First-principles data

CuPt-ordered Ga2AsP in R3m by HSEsol -> net magnetic moment 0.00 μB/atom
monoclinic Gd(NH$_2$)F$_2$ in P2$_1$/m by r2SCAN+rVV10 -> density 5.89 g/cm³, energy above competing phases 9 meV/atom, cohesive energy 4.93 eV/atom
NaZnAlAs2 in I-4m2 by HSE06 hybrid DFT -> calculated band gap 1.51 eV
monoclinic PtBr$_2$ in C2/m by rev-vdW-DF2 -> net magnetic moment 0.00 μB/atom
RbAuF3 in Pm-3m by r2SCAN meta-GGA -> shear modulus 13 GPa, Young's modulus 38 GPa
rhombohedral Rb$_3$La$_2$Ta$_3$O$_{12}$ in R$\bar{3}$m by HSE06 hybrid DFT -> calculated band gap 4.22 eV
triclinic SrVOF$_5$ in P1 by r2SCAN+rVV10 -> formation energy -3.46 eV/atom
Fe2Co2Ge in R-3m, double counting: fixed, kelvin: 600 by PBEsol+DMFT at 600 K with a fixed double counting, paramagnetic -> paramagnet's gap by DMFT 0.0 eV, paramagnet's largest lasting local moment along one axis by DMFT 2.2 μB, largest instantaneous local moment along one axis by DMFT 2.56 μB
orthorhombic NaNb$_4$O$_{10}$ in Cmmm by r2SCAN meta-GGA -> volume 13.1 Å³/atom
cubic Ag$_3$AlO$_4$ in P$\bar{4}$3n by r2SCAN meta-GGA -> volume 12.8 Å³/atom
TlCdBr3 in Pnma by DFT (PBE) -> volume 32.4 Å³/atom; vs observed: volume 29.86 Å³/atom (diffraction)
hexagonal YPtSi in P$\bar{6}$m2 by r2SCAN meta-GGA -> volume 20.0 Å³/atom